DFT results

Crystal & Symmetry & Functional & Least direct gap by evGW0 [eV] & lab value \\
\hline
Tl4PbTe3 & I4/mcm & evGW0 from r2SCAN & 0.59 & band gap 0.19 eV (tetragonal, single crystal, ellipsometry / UV-vis diffuse reflectance) \\